## triclinic C₈H₈OS₂ (P1̄)
r²SCAN+D3(BJ) results
mean atomic volume: 10.2 Å3/atom
observed: volume 10.56 Å³/atom (123 K, diffraction)

## orthorhombic Ti-Nb-Mn compound Ti₃NbMn₄ (Pmmm)
PBEsol results
mean atomic volume: 13.0 Å3/atom

## cubic Mo-Mn-Ga compound MoMn₂Ga (Fm3̄m)
MACE-MPA-0 (machine-learned potential) results
mean atomic volume: 13.2 Å3/atom

## orthorhombic lutetium rhodium copper germanide (Lu₂RhCuGe₄) (Amm2), -3% uniaxial strain along [010]
r2SCAN results
mean atomic volume: 17.9 Å3/atom

## rhombohedral lead silicide (Pb₃Si₁₃) (R3m)
r2SCAN results
mean atomic volume: 23.2 Å3/atom

## Be2Zn2STe3 (Pmm2), at 1.5 GPa
HSE06 results
mean atomic volume: 22.7 Å3/atom

## triclinic C₅H₄N₂O₃S₂ (P1̄)
r²SCAN+D3(BJ) results
remark: doubtful: the cell isn't fully relaxed
mean atomic volume: 10.8 Å3/atom
observed: volume 11.38 Å³/atom (293 K, diffraction)

## monoclinic CuGeSiP₃ (Cm)
r2SCAN results
mean atomic volume: 18.5 Å3/atom

## rhombohedral Lu₃MnFeSb₃O₁₄ (R3̄m)
PET-OMat-S (machine-learned potential) results
remark: not the ground state
mean atomic volume: 12.3 Å3/atom

## α-silicon nitride
MACE-MPA-0 (machine-learned potential) results
mean atomic volume: 10.6 Å3/atom
observed: volume 10.49 Å³/atom (diffraction)

## tetragonal Pt-Cu-Al compound PtCu₂Al₃ (P4/mmm)
EAM (force field) results
remark: doubtful: it relaxed to a cell whose proportions differ from the given one's by over 8%
mean atomic volume: 14.8 Å3/atom

## tetragonal mercury magnesium sulfide (HgMg₄S₅) (I4̄), +1.5% uniaxial strain along [110]
CHGNet 0.3.0 (machine-learned potential) results
mean atomic volume: 24.0 Å3/atom

## triclinic CdGa₂S₂Se₂ (P1)
HSE06 results
mean atomic volume: 24.8 Å3/atom

## Li7Nb12S24 (P-1)
PBEsol results
mean atomic volume: 17.2 Å3/atom

## rhombohedral Sc-Fe-Co compound Sc₂FeCo₃ (R3̄m)
PBEsol results
mean atomic volume: 13.0 Å3/atom

## trigonal cadmium zinc sulfide (Cd₂ZnS₃) (P3m1)
PBEsol results
mean atomic volume: 22.9 Å3/atom